Simulation summary

A free-standing 2D crystal of monoclinic BiSb3Se4Te2 in Cm (2-layer slab) was studied in DFT (LDA), where its theoretical energy gap equals 0.62 eV.
Cd2ZnSe3 in Imm2 was studied in TASK, where its theoretical energy gap equals 2.12 eV. Experiment gives Cd2ZnSe3 (alloy, P63mc) a band gap of 1.99 eV (295 K, photoluminescence).